- InVO₄ in Cmcm: vdW-DF-cx elastic constant C33 141 GPa, elastic constant C44 44.0 GPa, elastic constant C66 34.1 GPa
- Ni₃S₂ in R32: optB88-vdW spin moment of Ni 0.00 μB
- Rb₃Ta₂AsS₁₁ in Cc, on the r2SCAN+rVV10 structure: r2SCANh computed least direct gap 2.80 eV; vs experimental value: optical gap 2.21 eV (powder, electronic absorption spectroscopy)
- Ca2MgSi2O7 in P-421m: r2SCAN meta-GGA static permittivity 11; vs experimental value: static permittivity 11.83 (in the basal plane, two-terminal capacitance at 1 MHz)
- D03 Fe₃Al: DFT-LDA volume 11 Å³/atom
- Ba2V2Te2O11 in P21/m, on the r2SCAN structure: PBE0 computed band gap 5.3 eV
- AlB2-type YB₂: BLYP energy of formation -0.5 eV/atom
- β-K₂SO₄: revPBE+D3 isotropic shear modulus 16.5 GPa, isotropic Young's modulus 41.8 GPa, isotropic Poisson's ratio 0.264, elastic constant C11 54.5 GPa, elastic constant C12 19.0 GPa, elastic constant C13 17.7 GPa; vs experimental value: shear modulus 17.4 GPa, Young's modulus 44.1 GPa, Poisson's ratio 0.27